We ran RPA@r2SCAN on Hf2N2O (space group #12) and found that its E_f is -2.3 eV/atom. When ScGe2SbTe5 (space group #8) is calculated with PBEsol (remark: doubtful: the gap is so narrow that the bands may be inverted), the orientationally averaged effective hole mass (harmonic average) is 0.218 mₑ. When MoSi2-type Pd2Hf is calculated with PBEsol, the density of states N(E) averaged over approximately EF ± 0.2 eV is 0.607 states/eV per atom, the ⟨vF⟩ is 4.297 10⁵ m/s, the orientationally averaged unscreened plasma frequency is 4.902 eV, the ωp (basal plane) is 5.374 eV, the intraband plasma energy for polarisation parallel to the c axis is 3.788 eV and the ⟨ρλ⟩ (orientational average) is 10.71 10⁻¹⁶ Ω m². We ran BEEF-vdW on the V-Re compound VRe2 (space group #139) and found that its lowest Γ-point phonon frequency excluding acoustic modes (imaginary reported as negative) is 143.3 cm-1. We ran revM11 on the lithium aluminum rhodium oxide Li2AlRhO4 (space group #10) and found that its theoretical VBM–CBM gap is 9.9 eV. When 1T-SnSe2 (+3% uniaxial strain along [11-20]) is calculated with r2SCAN+rVV10, the volume per atom is 27 Å³ per atom. When unstrained SnSe2 (P-3m1) is measured, the volume is 25.73 Å³/atom (diffraction). When tetragonal scheelite VBiO4 is calculated with PET-OMAD-S (machine-learned potential) (remark: without LO-TO splitting), the highest Γ-point phonon frequency is 796 cm-1. Experimentally, VBiO4 (monoclinic, C2/c) has a highest zone-centre phonon of 825 cm⁻¹ (powder, Raman spectroscopy). When the Nb-Cu compound NbCu (space group #123) (on the lattice of NbPt) is calculated with AM05, the bulk resistivity × MFP, basal plane is 4.924 10⁻¹⁶ Ω m² and the c-axis resistivity scaling figure of merit (ρ0λ) is 10.21 10⁻¹⁶ Ω m².